compound & symmetry & case & theory & remark & result & experiment \\
\hline
InAgO & C2/m & - & DFT-PBE & - & volume per atom 19.6 Å^3/atom & - \\
CoAl$_{2}$Ni & Cm & - & SevenNet-l3i5 (machine-learned potential) & - & B$_{0}$ 176 GPa & - \\
Si$_{3}$GeSn$_{2}$ & Imm2 & (001) in-plane biaxial strain of -2% & RPBE & - & mean density of states in a window of roughly ±0.2 eV centred on E$_{F}$ 0.097 states/eV per atom & - \\
Ti3Al5 & Pmmm & +3% biaxial strain in the (001) plane, other dimensions held & DFT-r2SCAN & - & average nearest-neighbor distance 2.792 Å; minimum first-shell distance around Ti 2.765 Å; largest Ti–ligand distance in the first coordination shell 2.975 Å & - \\
TiPbCSn & P3m1 & - & SevenNet-0 (machine-learned potential) & - & formation enthalpy 0.69 eV atom⁻¹ & - \\
RuCoNiSi$_{6}$ & I4mm & - & PET-OMat-S (machine-learned potential) & - & isotropic shear modulus μ (Hill approximation) 45.41 GPa; aggregate Young's modulus Y (VRH) 123.7 GPa; elastic tensor component C$_{11}$ 195.9 GPa; elastic tensor component C$_{12}$ 105.4 GPa; elastic tensor component C$_{13}$ 138.0 GPa; elastic tensor component C$_{33}$ 198.8 GPa & - \\
CaTaFe$_{4}$ & F-43m & (001) in-plane biaxial strain of +3% & MACE-MPA-0 (machine-learned potential) & - & volume per atom 14.9 Å^3/atom & - \\
In$_{2}$GaAl$_{2}$P$_{5}$ & Cm & -3% biaxial strain parallel to (010), zero out-of-plane strain & PET-OMat-S (machine-learned potential) & - & energy relative to the unstrained structure 23.32 meV/atom; ⟨σ$_{∥}$⟩ (tension positive) -5.794 GPa & - \\
Zr$_{2}$As$_{3}$PS$_{12}$ & Pm & shear strain of +1.5% between the [001] and [010] directions & DFT-PBE & - & CBM effective mass 0.84 m0 & - \\
GeSi$_{2}$ & C2/m & - & DFT-PBE & - & volume per atom 21.5 Å^3/atom & - \\
TaNb$_{5}$ & P2/m & - & PET-MAD-S 1.6 (machine-learned potential) & - & formation enthalpy 0.00 eV atom⁻¹ & - \\
HfMoCP & P3m1 & - & DFT (LDA) & - & mean density of states in a window of roughly ±0.2 eV centred on E$_{F}$ 0.425 states/eV per atom; mean carrier speed at the Fermi energy 3.315 10⁵ m/s & - \\
Fe$_{6}$PtNi & P4/mmm & - & DFT-PBE & - & a-axis length 4.009 Å; unit cell dimension c 6.166 Å; ρ 9.867 g/cm^3; average nearest-neighbor distance 2.508 Å & - \\
indium oxide & P-3m1 & - & HSE06@PBE & - & computed bandgap 1.91 eV & In2O3 (cubic, Ia-3): band gap = 2.8 eV (direct) \\
O3-sodium cobalt oxide & - & - & PET-OMat-S (machine-learned potential) & - & volume per atom 9.6 Å^3/atom & - \\
copper & - & - & DFT-r2SCAN & - & volume per atom 11.6 Å^3/atom & volume = 11.49 Å³/atom (180 K, diffraction) \\
RbKAu$_{6}$S$_{4}$ & Cm & - & DFT (LDA) & - & CBM effective mass 0.35 m0 & - \\
Mg$_{2}$CuGeO$_{4}$ & Cm & - & SevenNet-0 (machine-learned potential) & - & formation enthalpy -1.71 eV atom⁻¹ & - \\
H$_{2}$SeO$_{3}$ & P1 & at p = 4 GPa & PBEsol+D3(BJ) & - & direction-averaged hole mass m$_{h}$ (harmonic mean) 1.843 m0 & - \\
Al$_{3}$PAs$_{2}$ & Imm2 & +2% uniaxial strain parallel to [010] & DFT-r2SCAN & - & computed bandgap 1.67 eV & - \\
ZrSnSe$_{4}$ & - & nanosheet, ε = +1% along the shortest lattice translation, zero transverse strain & DFT-PBEsol & - & mean density of states in a window of roughly ±0.2 eV centred on E$_{F}$ 0.206 states/eV per atom; energy relative to the unstrained structure 0.622 meV/atom; uniaxial stress (tension positive) 0.521 N/m & - \\
calcium trisulfide & Pmm2 & - & DFT-PBEsol & - & formation enthalpy -0.93 eV atom⁻¹ & - \\
germanium dioxide & I-4m2 & (100) in-plane biaxial strain of +1% & DFT-PBE & - & unit cell dimension c 5.170 Å; ρ 3.221 g/cm^3; average nearest-neighbor distance 1.780 Å; minimum first-shell distance around O 1.778 Å; largest O–ligand distance in the first coordination shell 1.786 Å; ε$_{⊥}$ (normal to the (100) plane) -0.795 % & unstrained GeO2 (tetragonal, P42/mnm): density = 6.24 g/cm³ \\
lithium hexafluoroplatinate(IV) & P4$_{2}$/mnm & (001) in-plane biaxial strain of +1% & DFT-PBEsol & - & volume per atom 11.1 Å^3/atom & unstrained Li2PtF6 (P42/mnm): volume = 10.93 Å³/atom (150 K, diffraction) \\
HfMn$_{6}$Sn$_{6}$ & P6/mmm & collinear AFM, moments changing sign from one (0001) plane to the next & MS2 & - & mean density of states in a window of roughly ±0.4 eV centred on E$_{F}$ 0.583 states/eV per atom; largest local magnetic moment (spin contribution) 2.631 Bohr magnetons & HfMn6Sn6 (P6/mmm): ordered moment = 2.18 μB (powder, for Mn, 2 K, neutron diffraction) \\
CrNiPt$_{2}$Cd$_{2}$ & R3m & - & DFT-PBE & not the ground state & ρ 10.24 g/cm^3; average nearest-neighbor distance 2.648 Å; a-axis length 4.363 Å; unit cell dimension c 21.41 Å; mean bond length between the Ni site and its 10 nearest neighbours 2.906 Å & - \\
germanium carbide & P6$_{3}$/mmc & at p = 0.5 GPa & rev-vdW-DF2 & - & lowest zone-centre optic mode frequency (negative when imaginary) -27.92 cm⁻¹ & - \\
In$_{3}$Ga$_{2}$As$_{5}$ & Cm & (100) in-plane biaxial strain of -3% & MACE-MPA-0+D3(BJ) (machine-learned potential) & - & volume per atom 25.5 Å^3/atom & - \\
Cu$_{2}$GaAlO$_{4}$ & P-3m1 & - & GW (G0W0 from PBE) & - & computed bandgap 2.37 eV & CuAl0.5Ga0.5O2 (alloy, R-3m): band gap = 2.84 eV (optical absorption) \\
Cs$_{4}$P$_{2}$S$_{5}$ & Cm & in the unit cell of Cs$_{4}$V$_{2}$S$_{5}$ & DFT-HSE06 & - & computed min. direct gap 2.892 eV & - \\
SbTaBi$_{2}$I$_{2}$ & P-6m2 & - & MACE-MPA-0 (machine-learned potential) & doubtful: it includes the strain energy of another functional's geometry & formation enthalpy 0.20 eV atom⁻¹ & - \\
trigonal selenium & - & (10-10) in-plane biaxial strain of -0.8% & r2SCAN+D4 & - & computed bandgap 1.20 eV & unstrained Se (hexagonal selenium, P3121): band gap = 1.8 eV (quoted experimental value) \\